Calculated properties

* Sn2GeSi (space group R3m), (11-20) surface, 8.4 Å film, hydrogen-capped: DFT-LDA slab thickness between the outermost non-H nuclei 6.732 Å, shortest distance between non-H atoms 2.403 Å
* gallium aluminum arsenide Ga$_2$AlAs$_3$ (space group Imm2), neutral As antisite on the Ga site ($\mathrm{As_{Ga}}$), cell size N$_{atoms}$ = 30: DFT (PBEsol) calculated largest E$_g$ near the Fermi energy 0.423 eV, calculated HOMO-LUMO energy gap ΔE$_{HL}$ 0.423 eV
* magnesium cadmium zinc oxide Mg$_2$CdZnO$_4$ (space group P3m1): r2SCAN meta-GGA atomic volume 13 A^3/atom
* yttrium gold oxide YAuO$_2$ (space group P6$_3$/mmc), -1.5% biaxial strain in the (0001) plane: HSE06@PBE calculated largest E$_g$ near the Fermi energy 3.504 eV, calculated HOMO-LUMO energy gap ΔE$_{HL}$ 3.504 eV
* As1 Bi2 Sb1 Se3 Te3, isolated sheet: SevenNet-0+D3(BJ) (machine-learned potential) mixing enthalpy ΔH$_{mix}$ with respect to Bi$_3$SbSe$_3$Te$_3$ and As$_3$SbSe$_3$Te$_3$ in the same 2D structure 10.87 meV atom⁻¹
* Ge1 Sc2 Te4 (space group I$\bar{4}$m2): HSE03 calculated band gap 0.7 eV
* wurtzite ZnSe(10$\bar{1}$0) surface, 13.8 Å slab: DFT (PBEsol) surface energy per unit area 0.4 J m-2 [experiment: ZnSe (F-43m): surface energy = 0.6 J/m² ((110) face, fracture energy, fracture experiments)]
* Al5P2As3 (space group I-4m2): r2SCAN meta-GGA atomic volume 22 A^3/atom
* tantalum carbide TaC, (001) slab, approximately 9 Å thick, with Zr on the outermost Ta sites: DFT (PBEsol) mean density of states in a window of roughly ±0.2 eV centred on E$_F$ 0.244 states/eV per atom
* SnP (space group I4mm): RPBE mean density of states in a window of roughly ±0.2 eV centred on E$_F$ 0.270 states/eV per atom, average v$_F$ 12.60 10⁵ m/s
* lanthanum ruthenium phosphide LaRu$_2$P$_2$ (space group I4/mmm), (101)-oriented surface, 11.3 Å slab: DFT (PBEsol) E$_{vac}$ − E$_F$ 4.7 eV
* ordered Cd$_{0.5}$Zn$_{0.5}$Te(11$\bar{2}$0) surface (space group R3m), 6.8 Å slab: DFT (PBE) surface energy per unit area 0.2 J m-2
* ordered W$_{0.4}$Mo$_{0.6}$N (space group P$\bar{6}$m2): DFT (PBEsol) mean density of states in a window of roughly ±0.4 eV centred on E$_F$ 0.540 states/eV per atom
* S3 Sb2 (space group C2/m): r2SCAN meta-GGA (remark: doubtful: it includes the strain energy of another functional's geometry) enthalpy of formation -0.3 eV atom⁻¹ [experiment: S3 Sb2 (Pnma): formation enthalpy = -36 kcal/mol, or -0.312 eV/atom (298 K)]
* palladium platinum germanide Pd$_2$Pt$_4$Ge$_3$ (space group Amm2): DFT-LDA mean density of states in a window of roughly ±0.4 eV centred on E$_F$ 0.227 states/eV per atom, energy relative to the composition-weighted average of Pd$_2$Ge and Pt$_2$Ge in their P$\bar{6}$2m forms 1.013 meV atom⁻¹
* Se1 Te1 Zr1 (space group R3m), isolated sheet, 3-layer stack: PW91 ionization potential 5.6 eV
* cadmium manganese sulfide Cd$_4$MnS$_5$ (space group Cm): DFT (PBEsol) largest single-site spin moment (m$_{max}$) 4.186 μB
* hexagonal K$_3$Sb: r2SCAN meta-GGA calculated band gap 0.8 eV [experiment: band gap = 1.1 eV (α)]
* 2H-WSSe (space group P6$_3$mc): PBE+D3(BJ) calculated direct band gap 1.719 eV [experiment: WSSe (alloy, P63/mmc): optical gap = 1.77 eV (1 layer, micro-photoluminescence peak)]
* Ge2 Pb1 Si1(11$\bar{2}$0) surface (space group R3m), 8.5 Å slab: DFT (PBE) average nearest-neighbor distance ⟨d$_{NN}$⟩ 2.515 Å, geometric slab thickness excluding atomic radii 7.699 Å, minimum atomic pair distance r$_{min}$ 2.419 Å
* titanium platinum nickel silicide Ti$_2$PtNiSi$_2$ (space group Pmn2$_1$): r2SCAN+SOC mean density of states in a window of roughly ±0.4 eV centred on E$_F$ 0.429 states/eV per atom
* C1 O1 V2(11$\bar{2}$0) surface (space group R$\bar{3}$m), 8.7 Å slab: DFT (PBE) mean density of states in a window of roughly ±0.2 eV centred on E$_F$ 0.632 states/eV per atom
* ordered Mg$_{0.75}$Cd$_{0.25}$, (111) slab, approximately 13 Å thick, with Sn on the outermost Cd sites: DFT (PBEsol) (remark: doubtful) mean density of states in a window of roughly ±0.2 eV centred on E$_F$ 0.354 states/eV per atom
* 3R-MoS$_2$ (space group R3m), isolated sheet, 1 monolayer: HSE06@PBE (remark: doubtful: the step to a band edge, which was taken from another method's bands, may not hold here) E$_{vac}$ − E$_{CBM}$ 3.7 eV [experiment: MoS2 (P63/mmc): electron affinity = 4 eV]
* PbS2 (space group I4/mcm), (100) surface, 12.1 Å film: DFT (PBEsol) surface energy per unit area 0.4 J m-2
* D019 MoRh$_3$(0001) surface, 8.7 Å slab: DFT (PBE) mean density of states in a window of roughly ±0.2 eV centred on E$_F$ 1.300 states/eV per atom
* brookite TiO$_2$(010) surface (space group Pbca), 9.2 Å slab: PBE+U ionization potential 7.8 eV [experiment: TiO2 (phase not stated): ionisation energy = 7.3 eV]
* tin oxide SnO$_2$ (space group P3$_2$21), (0001)-oriented surface, 8.4 Å slab: HSE06@PBE ionization potential 8.7 eV [experiment: SnO2 (P42/mnm): ionisation energy = 7.9 eV (valence band maximum relative to vacuum)]
* nickel copper silicide NiCuSi (space group F$\bar{4}$3m): optB88-vdW mean density of states in a window of roughly ±0.4 eV centred on E$_F$ 0.466 states/eV per atom
* zirconium tin selenide ZrSnSe$_4$ (space group P2/m): PBE+D3(BJ) enthalpy of formation -0.8 eV atom⁻¹
* MnP-type PdSi(100) surface (space group Pnma), 11.2 Å slab: PET-OMAD-S (machine-learned potential) surface energy per unit area 1.7 J m-2
* Ru$_5$Rh intermetallic (space group Pmm2): vdW-DF-cx mean density of states in a window of roughly ±0.4 eV centred on E$_F$ 0.918 states/eV per atom